DFT results

compound & symmetry & system & theory & remark & result & experiment \\
\hline
MnPt$_{4}$Co$_{5}$ & No. 83 & - & SevenNet-0 (machine-learned potential) & - & E$_{f}$ -0.09 eV per atom & - \\
Ga$_{2}$SSe$_{2}$ & No. 71 & - & WC & - & theoretical VBM–CBM gap 0.00 eV & - \\
D022 titanium trialuminide & - & - & r2SCAN & - & density ρ 3.422 g/cc; average nearest-neighbor distance ⟨d$_{NN}$⟩ 2.704 Å; cell parameter a 3.824 Å; c 8.551 Å; ⟨d⟩ from the Ti site to its 12 NNs 2.813 Å & density = 3.3 g/cm³, a = 3.85, c = 8.6 Å (TiAl3 type (DO22)) \\
RuFe$_{3}$Zn$_{4}$ & No. 123 & - & PBEsol & - & net spin moment 0.93 μB/atom & - \\
CdV$_{2}$S$_{6}$ & No. 12 & - & rev-vdW-DF2 & - & E$_{f}$ -0.68 eV per atom & - \\
MnIr$_{3}$Al$_{2}$ & No. 164 & external pressure of 10 GPa & vdW-DF-C09 & - & net spin moment 0.67 μB/atom & - \\
MgRhCo$_{2}$C & No. 123 & - & PBEsol & - & atomic volume 11.3 Å3/atom & - \\
MoCo$_{4}$Ga$_{3}$ & No. 123 & - & WC & - & E$_{f}$ -0.21 eV per atom & - \\
Li$_{2}$SnGeS$_{4}$ & No. 8 & under biaxial strain of -1.5% in the (100) plane & HSE06+BSE & - & n(589 nm) with excitonic effects 3.114 & - \\
ScFeC2 & Amm2 & - & PBEsol & - & density ρ 5.061 g/cc; average nearest-neighbor distance ⟨d$_{NN}$⟩ 1.771 Å; cell parameter a 3.192 Å; cell parameter along the b axis 4.456 Å; c 5.759 Å; ⟨d⟩ from the Sc site to its 14 NNs 2.608 Å & - \\
Fe$_{3}$Pt$_{2}$Ni & No. 12 & external pressure of 6 GPa & PBEsol & - & DOS within ~0.2 eV of E$_{F}$ 0.704 states/eV per atom; spin polarisation of the electronic states near the Fermi level -42.48 %; maximum local spin moment 2.775 μ_B & - \\
LuRh2Ni & P4/mmm & - & LDA & doubtful: it includes the strain energy of another functional's geometry & E$_{f}$ -0.44 eV per atom & - \\
Ba$_{2}$Bi$_{2}$O$_{7}$ & No. 74 & - & MACE-MPA-0 (machine-learned potential) & - & shear modulus (VRH average) 44.33 GPa; Young's modulus (Voigt–Reuss–Hill average) 112.3 GPa; VRH Poisson's ratio 0.267; isotropic aggregate V$_{P}$ 4.454 km/s; transverse sound velocity v$_{t}$ of the polycrystalline aggregate 2.512 km/s; θ$_{D}$ from the mean sound velocity 321.7 K & - \\
C2H4O2SSe & Pc & -1% uniaxial strain along [010] & HSE06+D3 & - & cell parameter a 5.701 Å; cell parameter along the b axis 5.355 Å; c 8.879 Å; density ρ 2.389 g/cc; average nearest-neighbor distance ⟨d$_{NN}$⟩ 1.278 Å; minimum first-shell distance around O 1.432 Å & C2H4O2SSe (Pc): a = 5.62, b = 5.429 Å (single crystal, 173 K, single-crystal X-ray diffraction, on the paper's own axes) \\
Y$_{2}$ZnIn & No. 38 & - & PET-MAD-S 1.6 (machine-learned potential) & - & wavenumber of the lowest-lying optical phonon at the Brillouin zone centre (negative if imaginary) 95.15 1/cm & - \\
Pb2ZnSn3S6 & C2/m & - & PET-MAD-S 1.6 (machine-learned potential) & - & shear modulus (VRH average) 16.88 GPa; Young's modulus (Voigt–Reuss–Hill average) 43.77 GPa; VRH Poisson's ratio 0.297; isotropic aggregate V$_{P}$ 3.177 km/s; transverse sound velocity v$_{t}$ of the polycrystalline aggregate 1.708 km/s; θ$_{D}$ from the mean sound velocity 195.2 K & - \\
V$_{3}$In & No. 123 & - & HSE06 & - & DOS within ~0.2 eV of E$_{F}$ 0.442 states/eV per atom; average Fermi velocity 2.854 10⁵ m/s; shear modulus (VRH average) 75.30 GPa; Young's modulus (Voigt–Reuss–Hill average) 194.8 GPa; C$_{11}$ 284.3 GPa; C$_{12}$ 96.59 GPa & - \\
UAsS & No. 139 & - & PBEsol+SOC & doubtful & DOS within ~0.2 eV of E$_{F}$ 1.300 states/eV per atom; maximum local spin moment 1.445 μ_B; largest orbital moment magnitude on any atom 1.845 μ_B & UAsS (P4/nmm): ordered moment = 1.14 μB (for U, neutron diffraction) \\
MgHgSi$_{2}$P$_{4}$ & No. 82 & - & r2SCAN & doubtful: it includes the strain energy of another functional's geometry & E$_{f}$ -0.32 eV per atom & - \\
CaMg2Ir & Cmcm & +1% biaxial strain in the (001) plane, other dimensions held & SCAN+rVV10 & - & DOS within ~0.2 eV of E$_{F}$ 0.398 states/eV per atom & - \\
SrZnF4 & Cmcm & - & SOGGA & doubtful & hole conductivity effective mass (directional harmonic mean) 2.495 m_0 & - \\
MnAlBSnO$_{6}$ & No. 146 & - & LDA & - & maximum local spin moment 4.354 μ_B & - \\
C$_{10}$H$_{16}$O$_{5}$ & No. 1 & external pressure of 2 GPa & rVV10 & - & longest H bond length in the first coordination shell 1.104 Å; volumetric strain -9.576 % & - \\
FeNi$_{7}$B$_{4}$ & No. 35 & [001]–[010] shear strain: +4.5% & r2SCAN & - & DOS within ~0.4 eV of E$_{F}$ 0.626 states/eV per atom; spin polarisation of the electronic states near the Fermi level -17.71 %; maximum local spin moment 2.424 μ_B & - \\
Zn$_{2}$Ta$_{3}$O$_{8}$ & No. 12 & - & PBEsol & - & atomic volume 11.9 Å3/atom & - \\
GaN$_{4}$ & No. 12 & - & HSE06 & - & DOS within ~0.2 eV of E$_{F}$ 0.252 states/eV per atom; shear modulus (VRH average) 61.97 GPa; Young's modulus (Voigt–Reuss–Hill average) 162.8 GPa; VRH Poisson's ratio 0.313; isotropic aggregate V$_{P}$ 7.190 km/s; transverse sound velocity v$_{t}$ of the polycrystalline aggregate 3.749 km/s & - \\
C$_{16}$H$_{4}$Cl$_{4}$N$_{4}$ & No. 2 & under biaxial strain of -0.5% in the (001) plane & rVV10 & - & E$_{strain}$ 0.039 meV/atom; average in-plane normal stress (+ tensile, − compressive) -0.104 GPa & - \\
ordered In$_{0.75}$Ga$_{0.25}$Se & No. 160 & (0001)-plane biaxial strain: +2%, cell clamped out of plane & HSE06+D3 & - & average nearest-neighbor distance ⟨d$_{NN}$⟩ 2.617 Å; minimum first-shell distance around In 2.633 Å; longest In bond length in the first coordination shell 2.792 Å & - \\
In$_{3}$GaAl$_{2}$As$_{5}$P & No. 8 & - & HSE06 & - & theoretical direct gap E$_{g}$,dir 1.382 eV; optical transition energy (median) 4.655 eV & - \\
Mn2CdGa & P4/mmm & - & SevenNet-l3i5 (machine-learned potential) & - & compression modulus 80 GPa & - \\
KUCuS$_{3}$ & No. 63 & - & PBEsol & - & atomic volume 22.6 Å3/atom & volume = 23.66 Å³/atom (293 K, diffraction) \\
Ca$_{4}$HfPtO$_{8}$ & No. 10 & under biaxial strain of -4.5% in the (010) plane & HSE06 & - & theoretical VBM–CBM gap 2.58 eV & - \\